Calculated properties

r2SCAN+rVV10 predicts that hexagonal Se2 W1 [P-6m2, no. 187] (pressurized to 0.5 GPa) has a hole mass (harmonic mean over directions) of 0.893 m_e. As measured, Se2 W1 (monolayer, P63/mmc) has a hole mass of 0.45 m_e (monolayer, temperature dependence of Shubnikov-de Haas oscillation amplitude). DFT (r2SCAN) predicts that Pb2Si5C4Ge3 [R3m] (at 1 GPa) has a density of states within about 0.4 eV of the Fermi level of 0.171 states/eV per atom. PET-MAD-S 1.6 (machine-learned potential) predicts that YAgSe2 [C2/m] (+3% biaxial strain in the (100) plane, other dimensions held) has an energy relative to the unstrained cell of 15.14 meV/atom and a mean in-plane stress, positive in tension of 2.939 GPa. rev-vdW-DF2 predicts that Al3B5N6Sb2 [Pm] has a calculated band gap of 0.00 eV. DFT (r2SCAN) predicts that orthorhombic Ge2 La2 Mg1 Zn1 [Immm, no. 71] (constrained to the MgZnLa2Sn2 lattice) has a density of states within about 0.2 eV of the Fermi level of 0.436 states/eV per atom, a shear modulus (Hill average) of 29.24 GPa, a Young's modulus (Hill average) of 68.35 GPa, a Poisson's ratio (Hill average) of 0.169, a longitudinal speed of sound in a polycrystal of 3.781 km/s and a transverse speed of sound in a polycrystal of 2.387 km/s. MACE-MPA-0 (machine-learned potential) gives tetragonal Cr1 N2 Nb1 W2 [P4mm, no. 99] a lowest optical phonon at the zone centre (negative if imaginary) of 75.38 cm⁻¹. DFT (PBEsol) predicts that cubic Co4 Na1 O8 Y1 [F-43m, no. 216] (-3% equibiaxial strain in (001)) (remark: doubtful) has a hole mass (harmonic mean over directions) of 6.617 m_e. r2SCAN+rVV10 predicts that tetragonal Ni1 O1 [I4/m, no. 87] (constrained to the SnO lattice) has a mean distance to the nearest neighbour of 1.858 Å and a mean distance from the Ni site to its 3 nearest neighbours of 1.861 Å. PET-MAD-S 1.6 (machine-learned potential) predicts that NbW2Re4 [I4mm] has a volume of 15.5 Å³/atom. AM05 predicts that HfZrTi6N8 [Fmmm] has a calculated band gap of 0.00 eV. r2SCAN+D3(BJ) predicts that monoclinic C4H10 [P2_1/c, no. 14] (pressurized to 1 GPa) (remark: doubtful) has a hole mass (harmonic mean over directions) of 3.638 m_e. r2SCAN+D3(BJ) predicts that orthorhombic F2 O1 [Pnma, no. 62] (pressurized to 4 GPa) (remark: doubtful) has a longest distance from O to its first shell of neighbours of 1.415 Å. B3PW91 predicts that In3AlP2Sb2 [P3m1] (+0.5% biaxial strain in the (10-10) plane) (remark: doubtful) has a calculated band gap of 0.55 eV. DFT (r2SCAN) predicts that orthorhombic Si1 V5 [Cmmm, no. 65] (-1% equibiaxial strain in (001)) has a volume of 13.0 Å³/atom. DFT (PBEsol) gives AlGaO3 [C2/c] (+0.8% biaxial strain in the (001) plane) a volume of 9.9 Å³/atom. WC predicts that AuTlI4 [C2/m] has a calculated smallest direct gap of 0.626 eV. SevenNet-0 (machine-learned potential) gives tetragonal Ba3 Nd1 Zn4 [P4/mmm, no. 123] (remark: without LO-TO splitting) a top optical phonon of 102 cm-1. PET-OMat-S (machine-learned potential) predicts that tetragonal Al1 Fe2 Mn1 [P4/mmm, no. 123] (remark: without LO-TO splitting) has a top optical phonon of 371 cm-1. hybrid DFT (HSE06) predicts that tetragonal Ca2 Li1 O6 Ru1 [I4/m, no. 87] has a calculated band gap of 0.00 eV. SCAN+rVV10 predicts that orthorhombic Mo2 S1 Se3 [Pmn2_1, no. 31] (remark: doubtful: it includes the strain energy of another functional's geometry) has an energy of formation of -0.66 eV/atom. RS-DDH predicts that Ag2HfCl6 [R-3] has a calculated band gap of 5.12 eV. rMS-RPBEl predicts that rhombohedral Ag1 Bi4 Cu2 [R-3m, no. 166] has a density of states within about 0.2 eV of the Fermi level of 0.443 states/eV per atom. DFT (PBEsol) gives MoAl5 [R32] an elastic constant C33 of 284.1 GPa, an elastic constant C44 of 99.69 GPa, a Poisson's ratio (Hill average) of 0.208, a longitudinal speed of sound in a polycrystal of 7.651 km/s, a transverse speed of sound in a polycrystal of 4.645 km/s and an elastic Debye temperature of 617.4 K. HSE06+D3(BJ) predicts that monoclinic Hf1 Nb1 Te8 Zr2 [P2/m, no. 10] has a calculated band gap of 0.00 eV. DFT (PBEsol) predicts that hexagonal B2 Ir3 Pu1 [P6/mmm, no. 191] has an energy of formation of -0.60 eV/atom. OFR2 gives tetragonal Hf5 Zn3 [P4/mmm, no. 123] (-1% equibiaxial strain in (001)) a calculated band gap of 0.00 eV. DFT (r2SCAN) predicts that CuPtCo2O4 [P2/c] has a calculated band gap of 0.00 eV. hybrid DFT (HSE06) predicts that HgCu8 [I4/mmm] has a volume of 13.0 Å³/atom. DFT (PBEsol) predicts that tetragonal Fe1 Pt2 Ti1 [I4/mmm, no. 139] has a density of states within about 0.2 eV of the Fermi level of 0.605 states/eV per atom, a mean Fermi velocity of 4.129 10⁵ m/s, a spin polarisation near the Fermi level of -30.91 %, a shear modulus (Hill average) of 121.9 GPa, a Young's modulus (Hill average) of 311.2 GPa and an elastic constant C11 of 333.7 GPa. DFT (LDA) predicts that orthorhombic C1 Mo3 [Pnma, no. 62] has a density of states within about 0.4 eV of the Fermi level of 0.596 states/eV per atom. vdW-DF-cx gives Ba2Bi2O7 [C2/m] a mean electron mass of 0.57 m_e. DFT (PBEsol) gives tetragonal Co2 Fe1 Ga4 [I4/mmm, no. 139] (-2.4% equibiaxial strain in (001)) a volume of 12.6 Å³/atom.